Q: What does HSE06 hybrid DFT give for an orthorhombic NbIr(100) slab (space group No. 51) (13.7-Å-thick slab)?
A: The density of states within about 0.2 eV of the Fermi level is 0.482 states/eV per atom.

Q: What does HSE06 hybrid DFT give for an orthorhombic AgSbS(100) slab (space group No. 62) (6.2-Å-thick slab)?
A: The electron affinity is 4.19 eV.

Task: estimate the HISS+SOC result for the (010) face of orthorhombic magnesium telluride (MgTe) (space group No. 59) (7.0-Å-thick slab).
Answer: calculated smallest direct gap 3.220 eV
Measurements on bulk MgTe (F-43m) find a band gap of 3.5 eV (quoted in the Experimental column of Table 1).

Task: estimate the r2SCAN meta-GGA result for a neutral V(Zn) center in orthorhombic zinc gallate (ZnGa2O4) (space group No. 74) (supercell size: 28 atoms, reference: pure elements).
Answer: formation energy 5.99 eV

Task: estimate the r2SCAN meta-GGA result for ZnMoO4 (space group P2/c).
Answer: calculated widest gap near the Fermi level 2.499 eV and calculated gap between filled and empty levels 2.499 eV
As measured, ZnMoO4 (P2/c) has an optical gap of 3.17 eV (at an unstated temperature, by optical absorption, on a powder of microcrystals).

Q: What does PET-MAD-S 1.6 (machine-learned potential) give for a tetragonal Mg6AuGa(100) slab (space group No. 139) (12.3-Å-thick slab)?
A: The surface energy is 0.69 J/m².

Q: What does PBEsol+D3(BJ) give for a free-standing 2D crystal of triclinic Si2Te2I (space group No. 2) (2 ML)?
A: The ionization potential is 4.53 eV.

Q: What does rev-vdW-DF2 give for orthorhombic Sr2Ag4ZnSn3 (space group No. 21)?
A: The density of states within about 0.4 eV of the Fermi level is 0.444 states/eV per atom.

Task: estimate the r2SCAN+SOC result for a tetragonal Hf2WSi2(100) slab (space group No. 127) (16.5-Å-thick slab) (remark: doubtful: it includes the strain energy of another functional's geometry).
Answer: surface energy 2.77 J/m²

Task: estimate the HSE06 hybrid DFT result for the (11-20) surface of Ga3N2P (space group P3m1) (6.8 Å film).
Answer: ionization potential 5.64 eV

Q: What does r2SCAN meta-GGA give for a neutral V(O) center (site 1 of 2) in tetragonal BaSrMn2O5 (space group No. 123) (36 atoms/cell) (remark: not the ground state)?
A: The density of states within about 0.4 eV of the Fermi level is 0.169 states/eV per atom, the spin polarisation near the Fermi level is 79.48 %, the net spin moment of the cell is 32 μB and the largest spin moment on one atom is 3.562 μB.

Task: estimate the DFT-LDA result for monoclinic Cu2SbPS6 (space group No. 8).
Answer: volume 19.5 Å³ per atom

Task: estimate the r2SCAN meta-GGA result for an orthorhombic Mg2ZnO3(010) slab (space group No. 40) (4.0-Å-thick slab).
Answer: calculated band gap 2.71 eV

Q: What does DFT (PBEsol) give for hexagonal In3CuAl3Ge2 (space group No. 189)?
A: The reflectance at 589 nm is 82.67 %, the refractive index at 589 nm is 2.329, the extinction coefficient at 589 nm is 6.532, the refractive index at 193 nm is 0.289 and the extinction coefficient at 193 nm is 2.146.

Q: What does DFT (PBEsol) give for an orthorhombic Hf6CN5(010) slab (space group No. 65) (20.4-Å-thick slab)?
A: The work function is 2.34 eV.

Q: What does HSE06 hybrid DFT give for the (11-20) surface of Ti4ZnGeC2 (space group P-6m2) (7.6 Å film) (remark: doubtful: it includes the strain energy of another functional's geometry)?
A: The surface energy is 2.42 J/m².

Q: What does TM give for a neutral As vacancy (4-fold site) in YPdAs2 (space group C2/m) (32-atom cell, from the pure elements) (remark: doubtful: it includes the strain energy of another functional's geometry)?
A: The formation energy is 1.97 eV.

Q: What does HSE06 hybrid DFT give for a Ta(Sc) center in cubic ScCu5 (space group No. 216) (substitution level 1/4)?
A: The substitution energy is 1.85 eV.

Task: estimate the mBEEF result for hexagonal Hf6RuGa2 (space group No. 189).
Answer: density of states within about 0.4 eV of the Fermi level 0.955 states/eV per atom

Task: estimate the N12-SX result for an orthorhombic BaMgSnAs2(100) slab (space group No. 36) (9.1-Å-thick slab).
Answer: calculated smallest direct gap 0.791 eV

Q: What does HSE06@PBE give for the (11-20) surface of MgHgBeS3 (space group P3m1) (7.7 Å film)?
A: The electron affinity is 3.55 eV.

Q: What does HSE06 hybrid DFT give for a (100) film of ZrAu2 (about 7 Å thick, with Ag for the outermost Au)?
A: The calculated band gap is 0.00 eV.

Task: estimate the r2SCAN meta-GGA result for a neutral V(Ta) center in cubic ScTaFe4 (space group No. 216) (24 atoms/cell).
Answer: density of states within about 0.4 eV of the Fermi level 0.694 states/eV per atom, spin polarisation near the Fermi level -26.99 %, net spin moment of the cell 28.71 μB and largest spin moment on one atom 2.407 μB

Q: What does r2SCAN+rVV10 give for a trigonal PdNi5(11-20) slab (space group No. 164) (7.6-Å-thick slab) (remark: doubtful: it includes the strain energy of another functional's geometry)?
A: The surface energy is 2.42 J/m².

Task: estimate the DFT (PBEsol) result for an orthorhombic Ti5NbRu6(001) slab (space group No. 71) (13.0-Å-thick slab).
Answer: surface energy 2.75 J/m²

Task: estimate the DFT-LDA result for a rhombohedral MgNi2In4(10-11) slab (space group No. 166) (11.1-Å-thick slab).
Answer: calculated band gap 0.00 eV

Q: What does r2SCAN+D3(BJ) give for a neutral V(Se) center (site 3 of 3) in monoclinic PtNb2Se6 (space group No. 12) (27 atoms/cell)?
A: The density of states within about 0.4 eV of the Fermi level is 0.302 states/eV per atom.

Q: What does HSEsol give for a hexagonal MgV4GaC2(11-20) slab (space group No. 187) (4.4-Å-thick slab)?
A: The work function is 3.87 eV.

Q: What does r2SCAN+rVV10 give for monoclinic Sc3RuCoAl2Ga2 (space group No. 6)?
A: The density of states within about 0.4 eV of the Fermi level is 0.519 states/eV per atom.

Task: estimate the TASK result for a sheet of InAlSe3 (space group R3m) (1 layer).
Answer: hole mass (harmonic mean over directions) 0.499 m_e

Q: What does r2SCAN meta-GGA give for a rhombohedral Au2Ni3Sn2(10-11) slab (space group No. 166) (11.0-Å-thick slab)?
A: The work function is 4.64 eV.

Task: estimate the r2SCAN meta-GGA result for Fe5Al4Si (space group P4/mmm).
Answer: density of states within about 0.4 eV of the Fermi level 0.754 states/eV per atom, spin polarisation near the Fermi level -51.56 % and largest spin moment on one atom 1.018 μB